Computed values

* ordered ZnPbAs$_{1.5}$P$_{0.5}$ (space group C2, No. 5): PET-OMat-S (machine-learned potential) lowest Γ-point phonon frequency excluding acoustic modes (imaginary reported as negative) 48.37 cm⁻¹
* ordered MnCo$_{2}$Ge$_{0.75}$Si$_{0.25}$ (space group R-3m, No. 166): DFT (PBEsol) average volume per atom 11.2 Å³/atom
* Ga$_{3}$Nb$_{4}$ (space group P6/mmm, No. 191), ε_[1-100] = +0.5%, uniaxial: SG4 density of states N(E) averaged over approximately E$_{F}$ ± 0.2 eV 0.841 states/eV per atom, strain energy 0.206 meV per atom, uniaxial stress (+ tensile, − compressive) 1.009 GPa
* CuIrO$_{3}$ (space group C2/m, No. 12): r2SCAN meta-GGA theoretical density 8.901 g/cm³, average nearest-neighbor distance 1.935 angstrom, unit-cell edge length a 5.341 angstrom, cell length b 8.349 angstrom, c 5.674 angstrom, conventional unit cell angle β 116.4 °
* AlIrLiNb (space group F-43m, No. 216): r2SCAN meta-GGA (remark: without LO-TO splitting) maximum zone-center phonon frequency (no LO-TO splitting) 458 cm⁻¹
* pre-perovskite PbTiO3 (space group I4/m): r2SCAN meta-GGA average volume per atom 14.7 Å³/atom; vs experiment: volume 14.65 Å³/atom (293 K, diffraction)
* AgBC$_{4}$N$_{4}$ (space group P-43m, No. 215), (001) in-plane biaxial strain of -0.8%: HSE06 hybrid DFT average volume per atom 19.3 Å³/atom
* Ba$_{2}$InPSb (space group P2$_{1}$/m, No. 11): r2SCAN meta-GGA unit-cell edge length a 8.199 angstrom, cell length b 4.613 angstrom, c 10.28 angstrom, theoretical density 4.944 g/cm³, average nearest-neighbor distance 2.860 angstrom, conventional unit cell angle β 110.4 °
* C$_{2}$H$_{6}$N$_{10}$O$_{2}$ (space group P-1, No. 2): r²SCAN-L (remark: doubtful) m$_{e}$* 3.32 mₑ
* ordered Si$_{0.5}$Ge$_{0.5}$ (space group P-6m2, No. 187): r2SCAN meta-GGA harmonic average of the effective mass of holes over crystal directions 0.192 mₑ
* Au6In2Bi (space group C2/m): HSE06 hybrid DFT calculated bandgap 0.00 eV
* CoRhTa$_{4}$ (space group F-43m, No. 216): r2SCAN meta-GGA (remark: not the ground state; doubtful) density of states N(E) averaged over approximately E$_{F}$ ± 0.2 eV 0.530 states/eV per atom, polycrystalline shear modulus in the Voigt-Reuss-Hill approximation 71.22 GPa, Young's modulus E in the Hill approximation 188.7 GPa, elastic constant C$_{11}$ 237.0 GPa, elastic constant C$_{12}$ 150.4 GPa, elastic constant C$_{44}$ 99.43 GPa
* B$_{2}$Nb (space group P6$_{3}$/mmc, No. 194): r2SCAN meta-GGA density of states N(E) averaged over approximately E$_{F}$ ± 0.4 eV 0.111 states/eV per atom, Young's modulus E in the Hill approximation 537.2 GPa, elastic constant C$_{11}$ 549.2 GPa, elastic constant C$_{13}$ 132.7 GPa, elastic constant C$_{33}$ 619.0 GPa, elastic constant C$_{44}$ 241.5 GPa; vs experiment: B2Nb (P6/mmm): Young's modulus 637 GPa (298 K)
* ordered CdMo$_{0.5}$W$_{0.5}$O$_{4}$ (space group I-4, No. 82): HSE06 hybrid DFT calculated E$_{g}$^dir 4.244 eV
* Cd4SnSe5 (space group R-3m): MACE-MPA-0 (machine-learned potential) average volume per atom 24.4 Å³/atom
* Sn (space group C2/m, No. 12): DFT (PBEsol) (remark: without LO-TO splitting) maximum zone-center phonon frequency (no LO-TO splitting) 197 cm⁻¹; vs experiment: Sn (β-Sn, I41/amd): highest zone-centre phonon 132.5 cm⁻¹ (Γ5 mode, neutron scattering)